Benchmark for KZn4(BO3)3 (P2/c)

### Volume
| source | value | notes |
|---|---|---|
| PBEsol | 12.73 Å³/atom | calculated |
| optB88-vdW | 12.74 Å³/atom | calculated |
| MS2 | 12.65 Å³/atom | calculated |
| vdW-DF3-opt2 | 12.63 Å³/atom | calculated |
| SCAN | 12.53 Å³/atom | calculated |
| HSE06 | 12.98 Å³/atom | calculated |
| LDA | 12.1 Å³/atom | calculated |
| PBE | 13.31 Å³/atom | calculated |
| RPBE | 13.87 Å³/atom | calculated |
| vdW-DF2 | 13.52 Å³/atom | calculated |
| PBE0 | 12.96 Å³/atom | calculated |
| r²SCAN | 12.64 Å³/atom | calculated |
| rVV10 | 12.9 Å³/atom | calculated |
| revTPSS | 13.08 Å³/atom | calculated |
| lab | 12.70 Å³/atom | diffraction |